First-principles data

[PET-OMat-S (machine-learned potential)] TaNbCo6 [#187]: volume = 12.0 Å3/atom
[LDA] TaPtSe4 [P2/m]: volume = 21.3 Å3/atom
[PBE] defect chalcopyrite zinc thiogallate [#82]: volume = 21.8 Å3/atom
[PBE] zinc-blende SiSn: volume = 27.8 Å3/atom
[GFN1-xTB (tight binding)] Mo4S3Se5 [#6], uniaxial strain ε = -0.5% along [100] (remark: doubtful: it relaxed to a cell whose proportions differ from the given one's by over 8%): volume = 19.3 Å3/atom
[PBE] AuAgGa2 [#225]: volume = 18.1 Å3/atom
[PET-OMat-S (machine-learned potential)] HfTiN [#65]: volume = 13.9 Å3/atom
[rev-vdW-DF2] Mo4S5SeTe2 [#156], -4.5% (0001) biaxial strain: volume = 18.5 Å3/atom
[PET-MAD-S 1.6+D3(BJ) (machine-learned potential)] MgZnO2 [Cm], -1% biaxial strain in the (001) plane: volume = 11.6 Å3/atom
[PBE+D3(BJ)] ZrI4 (zirconium tetraiodide) [#15], -1.5% (001) biaxial strain: volume = 38.4 Å3/atom
[PET-OMAD-S (machine-learned potential)] PtNiSi2 [#26], uniaxial strain ε = -4.5% along [001]: volume = 13.1 Å3/atom
[PBEsol+D3] BPS4 (boron thiophosphate) [#23]: volume = 20.2 Å3/atom [experiment: volume 22.15 Å³/atom (diffraction)]
[GFN1-xTB (tight binding)] MoSSe [#187], uniaxial strain ε = -1.6% along [1-100] (remark: doubtful: it relaxed to a cell whose proportions differ from the given one's by over 8%): volume = 18.8 Å3/atom
[LDA] defect chalcopyrite ZnGa2Se4 [I-4]: volume = 22.7 Å3/atom
[PET-MAD-S 1.6 (machine-learned potential)] Zr3NbMo2N6 [#8], +1% (010) biaxial strain: volume = 11.6 Å3/atom
[r²SCAN] Mg3S2Se [#8]: volume = 23.7 Å3/atom
[r2SCAN+D3(BJ)] Mo4Se5Te3 [#6]: volume = 22.4 Å3/atom
[WC] α-Sn [Fd-3m]: volume = 34.7 Å3/atom [experiment: volume 34.19 Å³/atom (diffraction)]
[PBEsol] LiBiTeO6 [Imma], +1.5% biaxial strain in the (001) plane: volume = 15.8 Å3/atom
[LDA] Si3Ge2Sn [Imm2]: volume = 22.3 Å3/atom
[PBEsol] KLaTi2O6 [#38]: volume = 11.8 Å3/atom
[rSCAN] BiPd [P63/mmc]: volume = 22.7 Å3/atom [experiment: volume 22.04 Å³/atom (diffraction)]
[rev-vdW-DF2] Sb2Ge2Se2S3 [#156]: volume = 23.4 Å3/atom
[PBE] W6ZnSiSe6 [#174]: volume = 19.6 Å3/atom
[LDA] Tl2SeBr6 [#225]: volume = 28.4 Å3/atom
[vdW-DF2] shandite (Ni3Pb2S2), -2% (0001) biaxial strain: volume = 20.1 Å3/atom [experiment: unstrained Ni3Pb2S2 (R-3m): volume 17.51 Å³/atom (diffraction)]
[rSCAN] ThAu2 [#191], under an applied pressure of 3 GPa: volume = 22.2 Å3/atom [experiment: ThAu2 (P6/mmm) at ambient pressure: volume 22.06 Å³/atom (diffraction)]
[PBEsol] In6BP5As2 [#107]: volume = 20.4 Å3/atom
[MACE-MPA-0 (machine-learned potential)] Ga2PSb [#166]: volume = 20.3 Å3/atom
[MACE-MPA-0 (machine-learned potential)] SnSi4C5 [#156], uniaxial strain ε = -2% along [0001]: volume = 11.5 Å3/atom
[revPBE] HfN (hafnium nitride) [#194], uniaxial strain ε = +1.2% along [0001]: volume = 12.0 Å3/atom [experiment: unstrained HfN (Fm-3m): volume 11.53 Å³/atom (diffraction)]
[PBEsol] Ga2NAs [#156]: volume = 16.6 Å3/atom